Computed values

| crystal | space group | case | method | remark | result | measured |
|---|---|---|---|---|---|---|
| ThCr2Si2-type Co₂ScSi₂ (1 0 0) | - | 7.5 Å slab | PBE | - | WF 4.50 eV | - |
| alpha-LiBO₂ (0 1 0) | - | 8.7 Å slab | LAK | doubtful: it includes the strain energy of another functional's geometry | surface formation energy 0.78 J m-2 | - |
| ZrO₂ (0 1 0) | Pnma | 3.4 Å slab | PBEsol | - | mean NN distance 1.955 angstrom; z_max − z_min of the slab's atomic positions 2.546 angstrom; minimum interatomic distance 1.901 angstrom | - |
| Pd₂CaAs₂ | - | film with its surfaces parallel to the (100) planes, approximately 9 Å thick, indexed in the unit cell of the ordered structure | r2SCAN | - | WF 4.15 eV | - |
| greenockite (CdS) | - | - | PBEsol | - | cell volume per atom 24.7 Å3/atom | volume = 25.12 Å³/atom (diffraction) |
| ZrSi | - | film with its surfaces parallel to the (010) planes, ≈8 Å thick, Si → Sn substitution at the outermost Si sites | rSCAN | - | WF 4.31 eV | - |
| AlNb₂C MAX phase (101̄0) | - | 13.5 Å slab | SevenNet-0 (machine-learned potential) | - | surface formation energy 2.65 J m-2 | - |
| GaInSe₃ | R3m | 2D slab, 2 monolayers | LDA | doubtful | WF 6.33 eV | - |